Computed values

According to PBE, AlInCoRu in P4mm has a density of 8.699 g/cm³, a mean distance to the nearest neighbour of 2.602 Å, a lattice constant a of 3.051 Å, a lattice constant c of 6.187 Å and a mean distance from the In site to its 14 nearest neighbours of 2.882 Å.

At the PBEsol level, NbZrLaKO6 in F-43m shows a density of states within about 0.2 eV of the Fermi level of 0.244 states/eV per atom.

At the LDA level, rock-salt GeSe in Fm-3m shows a bulk modulus of 70 GPa. When GeSe (Pnma) is measured, the bulk modulus is 37.9 GPa.

At the MACE-MPA-0 (machine-learned potential) level, HfPd4Si in Pmmn shows a formation energy of -0.65 eV/atom.

According to PBE, Sc2InGaS6 in P-3m1 has an electron effective mass of 0.13 m_e.

At the PBEsol level, InCu3 in Pm-3m shows a bulk modulus of 132 GPa.

At the SevenNet-l3i5+D3(BJ) (machine-learned potential) level, InScN2 in P4/mmm shows a volume of 12.0 Å³/atom.

According to PBE+D3(BJ), Ga5PAs4 in R3m has a volume of 22.7 Å³/atom.